Compound, Space group, Theory, Atomic volume [Å3/atom], measured
Li3In2, "R-3m, #166", PET-OMAD-S (machine-learned potential), 18.4, volume = 19.18 Å³/atom (diffraction)
rhombohedral KO3Nb, R3m, DFT-PBE, 13.4, KO3Nb (P4mm): volume = 12.98 Å³/atom (diffraction)